First-principles data

| Compound | Symmetry | Theory | Remark | Result | measured |
|---|---|---|---|---|---|
| orthorhombic Gd-Rh-Al compound Gd3Rh3Al8 | Immm, No. 71 | PBE+U | - | unit-cell edge length a 4.301 Å; lattice parameter b 9.908 Å; c-axis lattice parameter 12.44 Å | - |
| trigonal gallium aluminum telluride (Ga5Al3Te8) | P3m1, No. 156 | PET-OMat-S+D3(BJ) (machine-learned potential) | - | GH 15.90 GPa; polycrystalline Young's modulus (Hill) 37.81 GPa; c11 66.25 GPa; c12 16.63 GPa; c13 4.51 GPa; c33 24.31 GPa | - |
| zincblende hafnium(IV) carbide | - | GW (G0W0 from PBE) | doubtful: the step to a band edge, which was taken from another method's bands, may not hold here | theoretical minimum direct band gap 0.483 eV | - |
| SrO | P63/mmc | r2SCAN | - | volume 17 Å³ per atom | SrO (Fm-3m): volume = 17.18 Å³/atom (diffraction) |